Calculated properties

With DFT-PBEsol, we obtain for Mn2SbBi (P-6m2) (remark: doubtful: it includes the strain energy of another functional's geometry) an energy of formation of 0.20 eV/atom.

Calculations on zinc blende cadmium oxide(110) (10.8 Å film) with DFT-PBE yield an electron affinity of 5.20 eV.

Calculations on AlB2P2As (P3m1) with PET-OMAD-S (machine-learned potential) yield an energy of formation of -0.15 eV/atom.

With GLLB-SC, we obtain for SnSi2Ge3 (I-4m2) a hole mass (harmonic mean over directions) of 0.073 m_e.

Calculations on a neutral Pb vacancy in PbSnS2 (Amm2) (24-atom cell) with DFT-PBEsol yield a theoretical widest gap near the Fermi level of 0.629 eV and a theoretical gap between filled and empty levels of 0.000 eV. Experimentally, undoped PbSnS2 (Pnma) has an optical gap of 1.05 eV.

Calculations on a neutral Ge vacancy (site 3 of 6) in SnGe3Si3 (Imm2) (28-atom cell) with DFT-PBE yield a mean outward shift of the defect site's first shell of neighbours of -0.170 Å and a largest shift of a host atom of 1.143 Å.

With SevenNet-l3i5+D3(BJ) (machine-learned potential), we obtain for tetragonal BiOCl (P4/nmm) a volume of 18.6 Å³/atom. As measured, BiOCl (P4/nmm) has a volume of 18.49 Å³/atom (293 K, diffraction).

With PET-OMAD-S (machine-learned potential), we obtain for ordered CdTe0.25Se0.5S0.25 (P-42m) a bulk modulus of 50 GPa.